{"compound": "NaV2O5", "space_group": "#59", "method": "r2SCAN+U", "net magnetization [μ_B/atom]": 0.00}
{"compound": "Mg5HgSi (100)", "space_group": "#123", "method": "r2SCAN meta-GGA", "surface energy [J m-2]": 0.74}
{"compound": "arsenic tritelluride", "space_group": "#62", "system": "spin-unpolarized", "method": "r2SCAN+rVV10", "formation energy [eV per atom]": 0.04, "expt.": "As2Te3 (C2/m): formation enthalpy = -9 kcal/mol (298 K)"}
{"compound": "Cu14Zn9Si3", "space_group": "R3m", "method": "r2SCAN meta-GGA", "formation energy [eV per atom]": -0.07}
{"compound": "LaY2C4 (001)", "space_group": "#12", "method": "r2SCAN+rVV10", "vacuum work function [eV]": 3.76}
{"compound": "Ni2(AsO4)F", "space_group": "#9", "system": "temperature: 300", "method": "Boltzmann equation in the hybrid HSE06", "remark": "without scattering by spins", "mean phonon thermal conductivity at room temperature from Boltzmann transport with the HSE06 hybrid functional [W/mK]": 4.37, "lattice thermal conductivity along the least conductive direction at room temperature (BTE, HSE06) [W/mK]": 3.91, "lattice thermal conductivity anisotropy ratio κ_max/κ_min at room temperature (BTE, HSE06)": 1.18}
{"compound": "LiCu2Al4", "space_group": "R-3m", "method": "r2SCAN meta-GGA", "ωp,mid/ωp,max (principal values)": 0.99, "solar absorptance of a flat surface [%]": 39, "T_vis (daylight, 10 nm thick film) [%]": 12, "localized surface plasmon resonance quality factor −ε1/ε2 at 800 nm": 0.00, "reflectance (800 nm) [%]": 36, "ΔR between polarizations at 800 nm [points]": 3}
{"compound": "RbBaYSe3", "space_group": "C2/m", "method": "r2SCAN meta-GGA", "formation energy [eV per atom]": -2.10}
{"compound": "RuPo2", "space_group": "#205", "method": "HSE06 hybrid DFT", "calculated minimum direct band gap [eV]": 0.88}
{"compound": "TaIrGe", "space_group": "#216", "method": "HSE06 hybrid DFT", "formation energy [eV per atom]": -0.81}
{"compound": "Cu3Cd", "space_group": "P63/mmc", "method": "r2SCAN meta-GGA", "cell volume per atom [A^3/atom]": 13.5}
{"compound": "beta-yttrium pyrosilicate", "space_group": "#12", "system": "temperature: 300", "method": "r2SCAN meta-GGA", "lattice thermal conductivity along the most conductive direction at room temperature (BTE, r2SCAN) [W/mK]": 10.67, "average LTC at room temperature excluding isotope scattering, from r2SCAN Boltzmann transport calculations [W/mK]": 8.29, "four-phonon contribution to the total scattering rate of heat-carrying phonons at room temperature (BTE, r2SCAN) [%]": 17.0, "phonon mean free path at 50% cumulative lattice thermal conductivity at room temperature (BTE, r2SCAN) [nm]": 35.0, "a-axis lattice thermal conductivity at room temperature (r2SCAN, phonon BTE) [W/mK]": 10.61, "r2SCAN lattice thermal conductivity κL in the b direction at room temperature from the phonon Boltzmann equation [W/mK]": 6.15, "expt.": "thermal conductivity = 6.3 W/(m K) (polycrystal, 295 K, steady-state thermoreflectance)"}
{"compound": "La4Si3", "space_group": "I-43d", "method": "HSE06 hybrid DFT", "net magnetization [μ_B/atom]": 0.00}
{"compound": "ScAl20N19", "space_group": "P3m1", "method": "r2SCAN, from the optical spectrum", "plasma frequency of the Drude term [eV]": 2.39}
{"compound": "Zn4Ta2O9", "space_group": "P-3c1", "method": "r2SCAN, Reuss's bound at 300 K", "r2SCAN Reuss-averaged bulk modulus at room temperature [GPa]": 167.7}
{"compound": "FePt2ScO6", "space_group": "Cccm", "method": "r2SCAN+U", "maximum magnetic moment on an individual atom [Bohr magnetons]": 3.97, "saturation magnetic polarisation Js [T]": 0.00, "E(lowest non-FM order) − E(FM) [meV per magnetic atom]": -8.4}
{"compound": "Zn3GaAl4", "space_group": "#160", "method": "r2SCAN meta-GGA", "compression modulus [GPa]": 87}
{"compound": "Sc2B2Se", "space_group": "R-3m", "system": "(01-15) surface", "method": "r2SCAN meta-GGA", "surface energy [J m-2]": 0.97}
{"compound": "cesium stannate (311)", "space_group": "#63", "method": "r2SCAN meta-GGA", "surface energy [J m-2]": 0.40}
{"compound": "AgMnVO4", "space_group": "#62", "method": "r2SCAN+U", "maximum magnetic moment on an individual atom [Bohr magnetons]": 4.15, "saturation magnetic polarisation Js [T]": 0.00, "E(lowest non-FM order) − E(FM) [meV per magnetic atom]": -5.2}
{"compound": "bismuth pyrotitanate", "space_group": "#144", "method": "r2SCANh", "static relative permittivity": 98.6, "expt.": "Bi2Ti2O7 (Fd-3m): static permittivity = 104"}
{"compound": "YbMg2Nb6O11", "space_group": "#164", "method": "HSE06 hybrid DFT", "calculated band gap [eV]": 0.00}
{"compound": "GaVO4", "space_group": "P21/c", "method": "r2SCAN meta-GGA", "optical dielectric constant": 3.27, "lowest optical phonon frequency at Γ [cm^-1]": 63, "maximum zone-center phonon frequency with LO-TO splitting [cm^-1]": 1058}
{"compound": "Pd4CuH4", "space_group": "#87", "method": "DFT (PBEsol)", "crystal density [g/cc]": 10.21, "formation energy ΔEcp relative to the most competing phases [meV atom⁻¹]": 24, "density of states at the Fermi energy [per eV per atom]": 0.25}
{"compound": "BeNiAs2O7", "space_group": "#1", "method": "r2SCAN+U", "cell volume per atom [A^3/atom]": 9.6}
{"compound": "NaSn2As2", "space_group": "R-3m", "method": "r2SCAN+rVV10", "net magnetization [μ_B/atom]": 0.00}
{"compound": "Fe2MoO6", "space_group": "#60", "method": "r2SCAN+U", "cell volume per atom [A^3/atom]": 10.5}
{"compound": "SrNiIn4", "space_group": "#63", "method": "r2SCAN meta-GGA", "root-mean-square Fermi speed ⟨v_F²⟩^(1/2) [10⁵ m/s]": 7.65, "ωp,mid/ωp,min": 1.2}
{"compound": "BaCdSiS4", "space_group": "Ama2", "method": "DFT (PBEsol)", "compression modulus [GPa]": 37}
{"compound": "Tl2TiWO6", "space_group": "Imma", "method": "HSE06 hybrid DFT", "formation energy [eV per atom]": -1.99}
{"compound": "ThSi2", "space_group": "I41/amd", "system": "(107) surface", "method": "r2SCAN meta-GGA", "vacuum work function [eV]": 3.72}
{"compound": "barium sulfide", "space_group": "#194", "system": "temperature: 300", "method": "Boltzmann equation in PET-MAD, on a structure that the potential relaxed and DFT didn't", "relative coherence contribution to the lattice thermal conductivity at room temperature (BTE, machine-learned potential) [%]": 2.71, "relative contribution of four-phonon processes to the scattering of heat-carrying modes at room temperature, from the Boltzmann transport equation with a machine-learned potential [%]": 6.0, "κ-weighted median phonon MFP (MLIP, BTE, 300 K) [nm]": 19.9, "MLIP lattice thermal conductivity in the a direction at room temperature from the phonon BTE [W/mK]": 3.24, "κ_lat along the b axis at room temperature from the phonon Boltzmann equation with a machine-learned potential [W/mK]": 3.24, "κL along c at room temperature (MLIP-BTE) [W/mK]": 4.41}